First-principles data

According to r2SCAN meta-GGA, SnSi3O8 in C2/m (-0.5% biaxial strain in the (100) plane) has a hole effective mass mh* harmonically averaged over directions of 1.335 m_e, a strain energy per atom of 0.844 meV per atom and a mean biaxial stress (tension positive) of -2.713 GPa.
At the r2SCAN meta-GGA level, a 2D slab of germanium telluride (-0.5% biaxial strain in its plane) shows an ionization potential (IP) of 4.2 eV.
At the DFT (PBEsol) level, face-centered cubic nickel (at 4.5 GPa) shows a D(E) averaged from about 0.2 eV below to about 0.2 eV above EF of 1.639 states/eV per atom, a mean magnitude of the group velocity on the Fermi surface of 2.841 10⁵ m/s, a spin polarization near EF of -79.62 %, a maximum spin magnetic moment on a single atom of 0.612 μ_B and a relative enthalpy ΔH (vs. HCP) of -28.99 meV per atom. When Ni (Fm-3m) at ambient pressure is measured, the ordered moment is 0.6 μB (for Ni, reduced to saturation at 0 K).
At the DFT (PBE) level, YIn2AlN4 in Pm shows a hole effective mass mh* harmonically averaged over directions of 1.540 m_e.
According to DFT (PBE), silicon carbide in Pm has a D(E) averaged from about 0.2 eV below to about 0.2 eV above EF of 0.201 states/eV per atom.
At the DFT (PBEsol) level, Rb2Mg5Sn3 in I4/mmm shows a heat of formation of -0.2 eV atom⁻¹.
At the PET-MAD-S 1.6 (machine-learned potential) level, Ge5CSi10 in P1 (remark: without LO-TO splitting) shows a highest Γ-point phonon frequency of 635 1/cm.
According to PET-OMat-S (machine-learned potential), Ti3Al3C5 in P63/mmc has an atomic volume of 11 A^3/atom.
According to r2SCAN meta-GGA, Ca5ZnO6 in Amm2 has an atomic volume of 15 A^3/atom.
According to WC, MgIn in Pm-3m has a D(E) averaged from about 0.2 eV below to about 0.2 eV above EF of 0.406 states/eV per atom and a mean magnitude of the group velocity on the Fermi surface of 14.40 10⁵ m/s.
According to TPSS, HfNbCN in R3m (-3% uniaxial strain along [1-100]) has a D(E) averaged from about 0.2 eV below to about 0.2 eV above EF of 0.320 states/eV per atom and a mean magnitude of the group velocity on the Fermi surface of 6.713 10⁵ m/s.
At the r2SCAN meta-GGA level, Ba4Ti3O10 in Cmce (at 3 GPa) shows an atomic volume of 14 A^3/atom.
At the SevenNet-0 (machine-learned potential) level, Sr2CrCoO6 in P4/mmm shows an atomic volume of 12 A^3/atom.
According to PET-OMat-S+D3(BJ) (machine-learned potential), W3MoS4Se4 in Pmm2 (-2% biaxial strain in the (010) plane) has a strain energy per atom of 11.65 meV per atom and a mean biaxial stress (tension positive) of -5.179 GPa.
According to SCAN, AgCu2Al in R3m (remark: doubtful: it includes the strain energy of another functional's geometry) has a heat of formation of -0.1 eV atom⁻¹.
At the TPSS level, lutetium phosphate in P6222 (on the lattice of CePO4) shows a theoretical band gap of 4.9 eV. Experimentally, unstrained LuPO4 (I41/amd) has an optical gap of 8.6 eV (host exciton creation energy).
According to DFT (PBE), PdCu5 in C2/m (-0.8% biaxial strain in the (010) plane) has an a-axis length of 13.27 Å, a lattice parameter b of 2.704 Å, a lattice constant c of 4.441 Å, a crystal density of 9.305 g/cm³, a mean nearest-neighbor separation of 2.556 Å and a minimum first-shell distance around Pd of 2.600 Å.
At the DFT (PBE) level, LiYF4 in R-3m (remark: doubtful) shows a hole effective mass mh* harmonically averaged over directions of 4.913 m_e.
At the DFT (PBE) level, Mg7ZnO8 in P2/m (remark: doubtful) shows a hole effective mass mh* harmonically averaged over directions of 2.486 m_e.
According to optB88-vdW, SnGeSi2O8 in Cmmm (-0.8% biaxial strain in the (001) plane) has an average electron effective mass of 0.29 m_e.
According to DFT (PBEsol), Pb3Si5C4 in P3m1 has a crystal density of 6.607 g/cm³, a mean nearest-neighbor separation of 2.068 Å, an a-axis length of 3.360 Å, a lattice constant c of 20.82 Å and an average first-shell bond length around the Pb site of 2.896 Å.
According to DFT (PBEsol), sederholmite (nickel selenide) (remark: without LO-TO splitting) has a highest Γ-point phonon frequency of 233 1/cm.
According to optB88-vdW, Sn2GeTe3 in P-3m1 (+2.4% shear strain between [1-100] and [0001]) has a strain energy per atom of 2.520 meV per atom and a shear stress of 1.043 GPa.
According to DFT-LDA, dicobalt silicide in Fm-3m has a D(E) averaged from about 0.2 eV below to about 0.2 eV above EF of 1.455 states/eV per atom, a mean magnitude of the group velocity on the Fermi surface of 2.943 10⁵ m/s, a spin polarization near EF of -29.25 % and a maximum spin magnetic moment on a single atom of 0.214 μ_B.
According to r2SCAN meta-GGA, Li4SnCO6 in C2 (at 16 GPa) has a lattice constant c of 5.352 Å, a crystal density of 3.952 g/cm³, a mean nearest-neighbor separation of 1.635 Å and an average distance from the Sn site to its 3 nearest neighbors of 1.901 Å.
At the DFT (PBE) level, a 2D slab of SnMgO2 (-2% biaxial strain in its plane) shows a strain energy per atom of 3.765 meV per atom and a mean in-plane 2D stress (positive = tensile) of -1.916 N/m.
According to PBE+D3(BJ), Ga in Fmmm has a crystal density of 6.227 g/cm³, a mean nearest-neighbor separation of 2.679 Å, an a-axis length of 3.870 Å, a lattice parameter b of 3.905 Å, a lattice constant c of 9.842 Å and an average distance from the Ga site to its 3 nearest neighbors of 2.726 Å. Measurements on Ga (orthorhombic, A11, Cmce) find a density of 5.907 g/cm³.
According to PBEsol+D3, GaAl5N6 in P31m (+1% biaxial strain in the (11-20) plane) has a theoretical band gap of 3.6 eV.
According to DFT (PBE), wurtzite GaSb in P63mc has an atomic volume of 30 A^3/atom.
At the DFT (PBEsol) level, NbSiC2 in P63mc shows a crystal density of 4.942 g/cm³, a mean nearest-neighbor separation of 1.953 Å, an a-axis length of 3.202 Å, a lattice constant c of 10.97 Å and an average distance from the Nb site to its 4 nearest neighbors of 2.075 Å.
According to DFT-LDA, zirconium diselenide in P21/c has a bulk modulus B0 of 54 GPa.
At the DFT (PBE) level, cubic potassium hexabromorhenate (+2.4% biaxial strain in the (001) plane, other dimensions held) (remark: not the ground state) shows a total magnetic moment per atom of 0.3 μB per atom.